crystal & space group & case & method & calculated smallest direct gap [eV] & measured \\
\hline
α-quartz SiO2 & - & +2% (0001) biaxial strain & mBJ & 8.602 & unstrained SiO2 (P42/mnm): optical gap = 8.75 eV (single crystal, 290 K, optical absorption threshold) \\
cubic Sr2Si & Fm-3m & - & DFT-PBEsol & 0.240 & - \\